LDA predicts that LiGaSe2 (P3m1) has an atomic volume of 22.2 Å3/atom. Measurements on LiGaSe2 (Pna21) find a volume of 22.98 Å³/atom (diffraction).
r2SCAN gives TaNb$_{3}$V$_{4}$Al$_{4}$ (Pmm2) an atomic volume of 15.5 Å3/atom.
GW (G₀W₀@HSE06) gives vacancy-ordered double perovskite Rb$_{2}$SnCl$_{6}$ (Fm$\bar{3}$m) (uniaxial strain ∥ [001]: +2%, transverse dimensions constant) a calculated E$_{g}$ of 5.67 eV. As measured, unstrained Rb2SnCl6 (Fm-3m) has an optical gap of 4.42 eV (powder, diffuse reflectance).
vdW-DF3-opt1 gives AlLaZnIn$_{2}$ (I4mm) a formation enthalpy of -0.39 eV per atom.